DFT results

When a 2D form of monoclinic S2SeSn2Te (Pm, no. 6) (2 layers) is calculated with r2SCAN+D3(BJ) (remark: doubtful), the work function is 5.9 eV.

We ran hybrid DFT (HSE06) on Cd incorporated on the Ag sublattice in hexagonal argentous fluoride (P6_3/mmc, no. 194) (1 in 18) and found that its calculated widest DOS gap near the Fermi level EF is 1.285 eV and its calculated HOMO-LUMO energy gap ΔEHL is 0.000 eV. Experiment gives undoped AgF (phase not stated) a band gap of 2.8 eV (single crystal, indirect).

We ran DFT (PBEsol) on the neutral In vacancy (site 3 of 5) in trigonal GaIn5P4Sb2 (P3m1, no. 156) (36-atom cell) and found that its calculated HOMO-LUMO energy gap ΔEHL is 0.000 eV.

We ran PBEsol+DMFT on orthorhombic Cu3O4Sr (Cmmm, no. 65) and found that its maximum PM-phase persistent d-shell moment is 0.472 μB, its largest instantaneous d-shell moment m_inst is 0.910 μB and its ratio of the quasiparticle effective mass to the band mass is 3.433.

We ran DFT (PBEsol) on Cd3ZnTe4 (Pmc21) and found that its electron effective mass m* is 0.06 m_e.

When a neutral In-on-Cu antisite defect in trigonal Cu2In3Y3 (P31m, no. 157) (24-atom cell, from the pure elements) is calculated with DFT (r2SCAN), the formation energy E_f is 0.0 eV.

We ran PET-OMat-S (machine-learned potential) on Ni incorporated on the Ru sublattice in tetragonal FeIr6Ru (P4/mmm, no. 123) (1 in 4) and found that its substitution energy E_sub is 0.4 eV.

We ran hybrid DFT (HSE06) on a neutral Pd-on-Ga antisite defect in tetragonal GaMgPd2Sr (I-4m2, no. 119) (25-atom cell, from the pure elements) (remark: doubtful: it includes the strain energy of another functional's geometry) and found that its formation energy E_f is 0.0 eV.

When tetragonal AgAl3Y4 (P4/mmm, no. 123) is calculated with PET-MAD-S 1.6 (machine-learned potential), the G_VRH is 34.92 GPa, the VRH-averaged elastic modulus E is 88.09 GPa, the c11 is 88.54 GPa, the c12 is 47.36 GPa, the c13 is 49.33 GPa and the c33 is 84.77 GPa.

We ran hybrid DFT (HSE06) on a neutral Se-on-Te antisite defect (site 2 of 4) in triclinic Cd6Se3Te4Zn (P1, no. 1) (28-atom cell) and found that its calculated widest DOS gap near the Fermi level EF is 1.338 eV and its calculated HOMO-LUMO energy gap ΔEHL is 1.338 eV.

We ran DFT (PBEsol) on As incorporated on the Se sublattice (9-fold site) in trigonal barium titanium selenide (P3m1, no. 156) (11.1% As) and found that its calculated widest DOS gap near the Fermi level EF is 0.312 eV and its calculated HOMO-LUMO energy gap ΔEHL is 0.000 eV. In the lab, undoped BaTiSe3 (P31c) shows a band gap of 0.2 eV (lowest absorption edge in polarised infrared transmission).

We ran DFT (PBEsol) on triclinic GeSSnTe3 (P1, no. 1) and found that its average distance from Te to its 2 nearest neighbors is 2.730 Å.

When Li substituting for Cu (next to 2 Cu and 10 Pd) in Pd5Cu3 (Cmmm) (1 in 12) is calculated with DFT (PBEsol), the electronic density of states near the Fermi level (within about 0.4 eV) is 0.892 states/eV per atom.

We ran hybrid DFT (HSE06) on MoRu4Al3 (P4/mmm) and found that its electronic density of states near the Fermi level (within about 0.4 eV) is 0.250 states/eV per atom.

We ran PET-OMAD-S (machine-learned potential) on a neutral Pt-on-Hf antisite defect in orthorhombic HfPd2Pt (Cmcm, no. 63) (32-atom cell, from the pure elements) and found that its formation energy E_f is 3.7 eV.

We ran DFT (r2SCAN) on tetragonal Fe2MnNiPt2 (P4/mmm, no. 123) (remark: not the ground state) and found that its magnetic moment per atom is 1.9 μ_B/atom.

When Al incorporated on the Ge sublattice (site 5 of 5) in rhombohedral Ge13Si (R3, no. 146) (1 in 52) is calculated with hybrid DFT (HSE06) (remark: doubtful), the substitution energy E_sub is 0.5 eV.

When the orthorhombic AuBaGa2(001) surface (Cmcm, no. 63) (10.8 Å film) is calculated with r2SCAN+SOC, the work function is 3.1 eV.

We ran DFT (r2SCAN) on the (100) surface of Sr2Cu3O5 (Cmmm) (7.8 Å film) and found that its electronic density of states near the Fermi level (within about 0.2 eV) is 0.732 states/eV per atom.

We ran DFT (PBEsol) on orthorhombic Al5Co6Ge (Cmmm, no. 65) and found that its electronic density of states near the Fermi level (within about 0.4 eV) is 0.550 states/eV per atom, its spin polarization ratio near the Fermi energy is 18.52 % and its largest local magnetic moment (spin contribution) is 0.267 μB.

We ran SevenNet-l3i5 (machine-learned potential) on a neutral Co-on-Si antisite defect in orthorhombic CoHfSi (Pnma, no. 62) (24-atom cell, from the pure elements) and found that its formation energy E_f is 1.9 eV.

When Si incorporated on the Pt sublattice in cubic Cu3Pt (Pm-3m, no. 221) (1 in 8) is calculated with DFT (r2SCAN), the unit-cell parameter a is 3.673 Å, the average bond length at the dopant site (12 nearest neighbors) is 2.561 Å and the ΔV_atom/V_atom is -0.862 %.

We ran hybrid DFT (HSE06) on As incorporated on the S sublattice (site 2 of 2) in monoclinic Cd3S2Se4Zn3 (Cm, no. 8) (1 in 6) and found that its total magnetization of the cell is 1 μB.

When cubic Al3Au4Ti4Tl (P-43m, no. 215) is calculated with DFT (PBEsol), the polycrystalline shear wave velocity is 2.389 km/s and the Debye temperature from elastic constants is 298.5 K.